- thallium chromium tantalum oxide (TlCrTaO6) (Ima2): PBE+U largest spin moment on one atom 0.000 μB
- D03 Fe3Ni, at 9 GPa: r²SCAN density of states within about 0.2 eV of the Fermi level 0.718 states/eV per atom, mean Fermi velocity 3.325 10⁵ m/s, spin polarisation near the Fermi level -64.49 %, largest spin moment on one atom 2.886 μB
- barium aluminum zirconium oxide (BaAl2ZrO6) (P4/mmm): MACE-MPA-0 (machine-learned potential) shear modulus (Hill average) 109.7 GPa, Young's modulus (Hill average) 272.2 GPa, elastic constant C11 286.4 GPa, elastic constant C12 153.6 GPa, elastic constant C13 100.5 GPa, elastic constant C33 298.6 GPa
- copper zinc titanium sulfide (Cu2ZnTiS4) (I-4): PBEsol formation energy -0.77 eV per atom
- indium gallium aluminum arsenide (In2Ga3AlAs6) (P3m1), +0.5% biaxial strain in the (0001) plane: PBE0 computed band gap 1.46 eV
- indium chromium bromide (InCrBr3) (P21/c), -0.5% biaxial strain in the (001) plane: r2SCAN+rVV10 net magnetic moment 0.80 μB per atom
- cesium ruthenium chloride (Cs2RuCl6) (Fm-3m), +0.75% uniaxial strain along [001]: PBEsol density 3.739 g/cm³, mean distance to the nearest neighbour 2.599 Å, shortest distance from Cs to its first shell of neighbours 3.565 Å, longest distance from Cs to its first shell of neighbours 3.581 Å, mean transverse strain -0.240 %
- silver chromium sulfide (AgCrS2) (R3m), +2% uniaxial strain along [0001], other dimensions held: PBE largest spin moment on one atom 2.726 μB, energy relative to the unstrained cell 3.141 meV/atom, uniaxial stress, positive in tension 2.980 GPa [measured: unstrained AgCrS2 (R3m): ordered moment = 2.66 μB (for Cr, 1.5 K, neutron powder diffraction)]
- SnSi7 (P3m1): PBEsol volume 21.6 Å³ per atom
- AgInPCl (P3m1): PBEsol computed band gap 0.86 eV
- spinel Sn3N4 (Fd-3m), at 9 GPa: PBEsol (remark: doubtful) hole mass (harmonic mean over directions) 0.809 m_e
- NiAuSn8 intermetallic (C222): PBEsol density 8.518 g/cm³, mean distance to the nearest neighbour 2.713 Å, mean distance from the Ni site to its 8 nearest neighbours 2.697 Å